Calculated properties

We ran DFT-PBEsol on KLiNb<sub>2</sub>S<sub>6</sub> (R3, #146) and found that its mean atomic volume is 25.1 Å³/atom.

When Mn<sub>2</sub>Ni<sub>2</sub>Al<sub>7</sub> (C2/m, #12) is calculated with PET-OMat-S (machine-learned potential), the mean atomic volume is 13.7 Å³/atom.

Experiment gives unstrained LaAlO3 (Pm-3m) a volume of 11.11 Å³/atom (diffraction). We ran DFT (LDA) on cubic LaAlO3 (Pm-3m) (-1% biaxial strain in the (001) plane) and found that its mean atomic volume is 10.4 Å³/atom.

When MnFe4Pd2Ni (P4/mmm) (+1.2% uniaxial strain along [100]) is calculated with DFT-PBEsol, the mean atomic volume is 12.4 Å³/atom.

When Si<sub>3</sub>GeC<sub>6</sub> (Cm, #8) (+1.2% uniaxial strain along [100]) is calculated with DFT-r2SCAN, the mean atomic volume is 10.0 Å³/atom.

When CCl<sub>4</sub> (C2/c, #15) (at 8 GPa) is calculated with rVV10, the mean atomic volume is 17.9 Å³/atom.

We ran DFT-r2SCAN on ZrTiO<sub>4</sub> (P2/c, #13) (-2% biaxial strain in the (010) plane) and found that its mean atomic volume is 10.5 Å³/atom.

When NbWCoAl6 (P2) is calculated with DFT-PBEsol, the mean atomic volume is 14.9 Å³/atom.

When Ag2LaSbTe3S (Pm) is calculated with DFT-HSE06, the mean atomic volume is 29.0 Å³/atom.

When FeNi5 (C2/m) is calculated with EAM (force field), the mean atomic volume is 11.0 Å³/atom.

We ran HSE06+D3 on C<sub>2</sub>H<sub>6</sub>N<sub>4</sub>Se<sub>2</sub> (P2<sub>1</sub>/c, #14) (at 1.5 GPa) and found that its mean atomic volume is 10.6 Å³/atom.

When Cd<sub>2</sub>Hg<sub>4</sub>S<sub>3</sub>Se<sub>3</sub> (P3m1, #156) (+2.4% biaxial strain in the (0001) plane) is calculated with Stillinger-Weber (force field), the mean atomic volume is 27.2 Å³/atom.

We ran r2SCAN+D3(BJ) on C<sub>7</sub>H<sub>6</sub>FN<sub>3</sub>O<sub>4</sub>S<sub>2</sub> (P1, #1) (remark: doubtful: the cell isn't fully relaxed) and found that its mean atomic volume is 10.9 Å³/atom.

When Si<sub>2</sub>SO<sub>3</sub> (C2, #5) (C2 order with 38% unlike pairs) is calculated with DFT-PBEsol, the mean atomic volume is 16.1 Å³/atom.

Measurements on CsPbCl3 (Pm-3m) find a volume of 35.22 Å³/atom (diffraction). When cubic CsPbCl<sub>3</sub> is calculated with PBEsol+D3, the mean atomic volume is 34.8 Å³/atom.

We ran DFT-r2SCAN on Y<sub>5</sub>N (R-3m, #166) (-0.75% uniaxial strain along [1-100]) and found that its mean atomic volume is 26.8 Å³/atom.

When Heusler Co2MnGa (Fm-3m) is calculated with DFT-PBEsol, the mean atomic volume is 11.2 Å³/atom.

When Zr<sub>4</sub>RhCu (Cmmm, #65) is calculated with DFT-PBEsol, the mean atomic volume is 18.7 Å³/atom.

We ran PBEsol+D3 on BaMg2Ag4 (I4/mmm) and found that its mean atomic volume is 21.2 Å³/atom.

When CdScPdNi (F-43m, #216) is calculated with DFT-PBEsol, the mean atomic volume is 15.9 Å³/atom.

When CaFeOTe (P21/m) (+2% biaxial strain in the (001) plane) is calculated with DFT-PBEsol, the mean atomic volume is 20.0 Å³/atom.

When Nb<sub>5</sub>S<sub>2</sub> (I4/mmm, #139) is calculated with HSE06+D3(BJ), the mean atomic volume is 15.9 Å³/atom.

We ran DFT-PBEsol on Hf<sub>2</sub>CrSi<sub>2</sub> (C2/m, #12) (no spin) and found that its mean atomic volume is 15.7 Å³/atom.

Experiment gives Pd (Fm-3m) a volume of 14.75 Å³/atom (diffraction). When dhcp Pd is calculated with DFT-PBEsol, the mean atomic volume is 14.6 Å³/atom.